First-principles data

At the derived from DFT (r2SCAN) level, Ba6In4NOF25 (Pm) (start: r²SCAN) shows an E_g (r2SCAN starting point of G0W0) of 1.74 eV.

At the r²SCAN level, tetragonal SnCo8 (I4/mmm, tetragonal) shows a shear modulus G of 84 GPa and a Young's modulus E of 219 GPa.

According to r2SCAN+U, CsCr2OsO6 (P312) (remark: the magnetic order is undecided) has a magnetization M of 0.30 Bohr magnetons per atom.

According to r²SCAN, rhombohedral Ga5Fe3O12 (R3, rhombohedral) has a formation enthalpy of -1.90 eV/atom.

According to r²SCAN, SrI2 (P42/nmc) has a V/N of 43.5 Å^3/atom. In experiments on SrI2 (Pbca), the volume is 41.45 Å³/atom (diffraction).

At the AFQMC on the volume (with the RPA's size correction) level, rhombohedral AlGaO3 (R3c, rhombohedral) shows a volume from auxiliary-field quantum Monte Carlo of 9.10 Å^3/atom, an auxiliary-field quantum Monte Carlo correction to the volume of 0.7 % and an AFQMC bulk modulus of 242 GPa.

According to r2SCAN+U, orthorhombic V2Fe2O7 (Fdd2, orthorhombic) has a magnetization M of 0.00 Bohr magnetons per atom.

According to PET-OMat, anharmonic (SCPH), on a structure that the potential relaxed and DFT didn't, Ni6Pd8In (Fmmm) (temperature: 300) has a static ω_min in the supercell (SCPH, ML potential, T = 300 K) of 19 cm^-1, a lowest static phonon frequency among unit-cell-doubling modes at 300 K from SCPH using a machine-learning interatomic potential of 45 cm^-1, a lattice anharmonicity σ for thermal plus zero-point displacements at 300 K by SCPH with a machine-learning force field of 0.23, a vibrational contribution to the free energy at 300 K by SCPH with a machine-learned force field (MLFF) of -27.2 meV/atom, a SCPH stabilisation temperature with a machine-learned force field of 0.0 K and an anharmonicity measure σ^A at 300 K without zero-point motion (SCPH, machine-learned potential) of 0.23.